DFT results

a (110)-oriented Al surface (film thickness 7.1 Å) was studied in PBEsol, where its WF equals 4.02 eV. In the lab, the (110) surface of Al (Fm-3m) shows a work function of 4.28 eV (fcc, (110) face). Within r²SCAN+D3(BJ), an isolated sheet of MoReS3Se (Pm) (1 ML) (remark: doubtful) is found to have a WF of 4.27 eV. The (101) surface plane of khatyrkite (Al2Cu) (film thickness 5.6 Å) was studied in PBEsol, where its WF equals 4.49 eV. A (100) film of WMoSi4 (about 9 Å thick ({110} on the underlying tetragonal axes), with Nb for the outermost Mo) was studied in PBE, where its WF equals 4.02 eV. Within PBE, a (10-10)-cut slab of Co (with a thickness of about 11 Å) is found to have a WF of 4.71 eV. A (001)-cut slab of ordered W0.5Mo0.5 (film thickness ~13 Å, {110}-oriented with respect to the parent cubic axes, Re in place of the outermost Mo) was studied in PBEsol, where its WF equals 4.98 eV. a (100)-oriented C54-Si2Ti surface (film thickness 4.8 Å) was studied in PBEsol, where its WF equals 3.93 eV. When Si2Ti (Fddd) is measured, the work function is 3.95 eV. A (100)-cut slab of AgAu5 (thickness ≈ 14 Å, indexed as {111} in the underlying cubic cell) was studied in PBE, where its WF equals 5.11 eV. The (110) surface of Mg2ZnPd (Fm-3m) (6.9 Å film) was studied in PBE, where its WF equals 3.94 eV. Within HSE06, an isolated sheet of CrSe2 (remark: doubtful: this k-mesh is coarse for a metal) is found to have a WF of 6.73 eV. An isolated sheet of SSeTa was studied in r2SCAN (remark: doubtful), where its WF equals 5.70 eV. Within r2SCAN, a (010)-oriented InSn surface (Cmme) (film thickness 4.6 Å) is found to have a WF of 4.15 eV. Within PBEsol, a (11-20)-oriented MnTe surface (P6_3/mmc) (film thickness 8.1 Å) is found to have a WF of 4.30 eV. Experiment gives MnTe (P63mc) a work function of 4.2 eV (film, UPS). Within BLYP, a (010)-oriented Mo2N3Zr surface (Cmc2_1) (film thickness 22.5 Å) is found to have a WF of 3.28 eV. An isolated sheet of brucite-type CoH2O2 (thickness of 3 layers) was studied in rev-vdW-DF2, where its WF equals 2.25 eV. The (100) surface of NiCu6 (C2/m) (8.4 Å film) was studied in r2SCAN, where its WF equals 4.55 eV.